Simulation summary

Ir5Pt in #65 was studied in vdW-DF-cx, where its density of states within about 0.2 eV of the Fermi level equals 1.025 states/eV per atom.

The (001) surface of YAgSi in Pnma (11.9 Å film) was studied in WC (remark: doubtful: it includes the strain energy of another functional's geometry), where its surface energy equals 1.69 J/m2.

Within r²SCAN, a (101)-oriented Bi2Fe surface in #140 (10.9 Å thin film) (remark: doubtful: it includes the strain energy of another functional's geometry) is found to have a surface energy of 0.30 J/m2.

Within rVV10, Cu_Ti in titanium disulphide in #164 (substitution level 1/9) is found to have a substitution energy of 5.11 eV.

Within PBEsol, a (110)-oriented Fe3MnNi3Pt surface in #99 (3.7 Å thin film) is found to have a density of states within about 0.2 eV of the Fermi level of 1.034 states/eV per atom and a largest spin moment on one atom of 3.684 μB.

In_Mg (site 2 of 2) in ordered MgSn0.5Si0.5As2 in #82 (substitution level 1/10) was studied in AM05 (remark: doubtful: it includes the strain energy of another functional's geometry), where its substitution energy equals 1.33 eV.

Within LDA, AlMn2Zn in #123 is found to have a computed band gap of 0.00 eV.

BaPtSr in #156 was studied in rev-vdW-DF2, where its density of states within about 0.2 eV of the Fermi level equals 0.435 states/eV per atom.

Within r2SCAN+D3(BJ)-ATM, Pd3Ti2 in #12 is found to have a density of states within about 0.4 eV of the Fermi level of 0.789 states/eV per atom.

ordered In0.875Ga0.125P in #42 was studied in AM05, where its computed widest gap near the Fermi level equals 0.673 eV and its computed gap between filled and empty levels equals 0.673 eV.

Ag10Au2AlSn3 in Pmm2 (far pair) was studied in r²SCAN (remark: doubtful), where its density of states within about 0.4 eV of the Fermi level equals 0.264 states/eV per atom.

S3SnZr in #62 was studied in HSE06, where its lattice constant a equals 9.520 Å, its lattice constant b equals 3.730 Å, its lattice constant c equals 14.26 Å, its density equals 4.017 g/cm³, its mean distance to the nearest neighbour equals 2.560 Å and its shortest distance between two atoms equals 2.536 Å. In experiments on S3SnZr (Pnma), a = 9.188, b = 3.717, c = 13.839 Å (295 K, diffraction, on the paper's own axes) and the density is 4.302 g/cm³ (orthorhombic, calculated from X-ray cell).

Within HSE06, Cl_O (next to 1 Ge and 1 Si) in GeN2OSi in #7 (substitution level 1/8) (remark: doubtful: two programs disagree under PBEsol) is found to have a substitution energy of 5.05 eV.

A (110) film of gallium mononitride (≈8-Å-thick layer) was studied in HSEsol, where its electron affinity equals 4.91 eV.

Within HSE06, S_P in PScSr in #129 (substitution level 1/8) is found to have a density of states within about 0.4 eV of the Fermi level of 0.547 states/eV per atom.

Ni_Au (next to 10 Ag and 2 Au) in Ag7Au3 in #2 (substitution level 1/9) was studied in PET-OMat-S (machine-learned potential), where its substitution energy equals 0.86 eV.

a (010)-oriented BiCuO2 surface in #12 (9.0 Å thin film) was studied in vdW-DF2, where its electron affinity equals 3.68 eV.

Within PET-OMat-S (machine-learned potential), a (11-20)-oriented CScSeY surface in #186 (9.0 Å thin film) is found to have a surface energy of 1.26 J/m2.

Within r²SCAN, ordered La2CoSi1.5Ge0.5 in #8 is found to have a density of 6.124 g/cm³, a mean distance to the nearest neighbour of 2.622 Å, a lattice constant a of 11.13 Å, a lattice constant b of 4.183 Å, a lattice constant c of 10.91 Å and a β of the conventional cell of 117.6 °.

Cu2I4Zn in #121 was studied in PBEsol, where its volume equals 29.8 Å³/atom.

A (10-10) film of SrAl (about 12 Å thick, with In for the outermost Al) was studied in r²SCAN, where its density of states within about 0.2 eV of the Fermi level equals 0.902 states/eV per atom.

Within PBEsol, the (110) surface of RuCoGa2 in Fm-3m (8.3 Å film) is found to have a work function of 4.87 eV.

Pd2Si2Zr in #36 was studied in HSE06, where its density of states within about 0.2 eV of the Fermi level equals 0.306 states/eV per atom.

P_O (site 1 of 4) in CaGa4O7 in #15 (substitution level 1/14) was studied in PBEsol (remark: doubtful: the k-mesh, or the interpolation on it, may be too coarse), where its net spin moment of the cell equals 0.500 μB and its largest spin moment on one atom equals 0.177 μB.

a (100)-oriented Ge2Mn2Zr surface in #139 (7.5 Å thin film) was studied in HSE06, where its computed band gap equals 0.00 eV.

Within SG4, Ni substituting for Au (12-fold site) in Au6Ag in P4/mmm (1 in 24) is found to have a density of states within about 0.4 eV of the Fermi level of 0.381 states/eV per atom.

Within r²SCAN, the (010) surface of Al3BP3As in Pmm2 (9.3 Å film) is found to have a surface energy of 0.94 J/m2.

Within r²SCAN, Cl2N2O4PdRb2 in #64 is found to have a volume of 20.5 Å³/atom. In experiments on it, the volume is 20.71 Å³/atom (diffraction).

The (110) surface of ScZrZn2 in Fm-3m (4.7 Å film) was studied in HSE06, where its work function equals 3.42 eV.

Within r2SCAN+D3(BJ), a sheet of InS3Sb in #12 (2-layer) is found to have a cleavage energy of 0.29 J/m2.

Within r²SCAN, S_O (4-fold site) in Li2O4Rb2Th in #12 (substitution level 1/16) is found to have a lattice constant a of 13.06 Å, a lattice constant b of 3.640 Å, a lattice constant c of 6.780 Å, a mean distance from the doped site to its 4 nearest neighbours of 2.469 Å and a change in volume per atom of 4.369 %.

Within PBEsol, Zr_Pd (site 1 of 2) in D022 NbPd3 in #139 (substitution level 1/27) is found to have a substitution energy of 0.51 eV.